{"compound": "2H-AgGaO2", "method": "DFT (PBE)", "cell volume per atom [Å^3/atom]": 12.5, "experimental value": "AgGaO2 (Pna21): volume 13.59 Å³/atom (293 K, diffraction)"}
{"compound": "ErNiSb", "space_group": "F-43m", "method": "DFT (PBE)", "mean carrier speed at the Fermi energy [10⁵ m/s]": 0.988, "max. atomic spin moment ms [Bohr magnetons]": 2.638}